Calculated properties

r2SCAN+U run on orthorhombic Fe2GaO4 (iron gallium oxide) in Imma finished: calculated density = 5.48 g/cc, formation energy with respect to competing phases = 15 meV/atom
r2SCAN+U+rVV10 run on rhombohedral Cs2Co2O5 (cesium cobalt oxide) in R32 finished: magnetic moment per atom = 0.00 μ_B/atom
PBEsol, harmonic run on hexagonal Ba2SrAg3P3 (barium strontium silver phosphide) in P-62m, element: Sr finished: lowest Γ-point optical phonon frequency (PBEsol, negative if imaginary) = 77 1/cm, ω_max(Γ) (PBEsol, no NAC) = 312 1/cm, lowest phonon frequency at cell-doubling q-points (PBEsol, negative if imaginary) = 47 1/cm, most negative phonon frequency (PBEsol, 0 if no imaginary modes) = 0 1/cm, maximum lattice vibrational frequency at the PBEsol level = 312 1/cm, average phonon frequency (PBEsol) = 135 1/cm
the free ion's multiplets run on trigonal Eu3SnI8 (europium tin iodide) in P-3m1 finished: effective magnetic moment of the free f ion at room temperature = 7.9 Bohr magnetons
HSE06 run on rhombohedral Cs2SbBr6 in R-3m finished: calculated band gap Eg = 0.00 eV
r2SCAN run on elpasolite cesium sodium lanthanum chloride in Fm-3m finished: calculated density = 3.20 g/cc, formation energy with respect to competing phases = 10 meV/atom, cohesive energy per atom = 3.88 eV atom⁻¹; vs lab value: Cs2NaLaCl6 (elpasolite, Fm-3m): density 3.26 g/cm³ (single crystal, Ce-doped)
r2SCAN+rVV10 run on monoclinic RaSrAt4 in P2_1/m finished: atomic volume = 45.0 Å3/atom
r2SCAN run on orthorhombic Li3CuS2 (lithium copper sulfide) in Ibam finished: atomic volume = 14.7 Å3/atom
r2SCAN run on hexagonal CaSn(BO3)2 in P6_3/m finished: atomic volume = 11.1 Å3/atom; vs lab value: CaSn(BO3)2 (R-3): volume 10.96 Å³/atom (diffraction)
r2SCAN+U run on monoclinic CoRuBr6 (cobalt ruthenium bromide) in C2 finished: enthalpy of formation = -0.50 eV atom⁻¹
r2SCAN+rVV10 run on BaCu2S2 in P-3m1 finished: atomic volume = 19.8 Å3/atom; vs lab value: BaCu2S2 (Pnma): volume 19.51 Å³/atom (diffraction)
HSE06 run on tetragonal Tl3Bi2O4I3 in P4/mmm finished: calculated smallest direct band-gap energy Eg,dir = 2.24 eV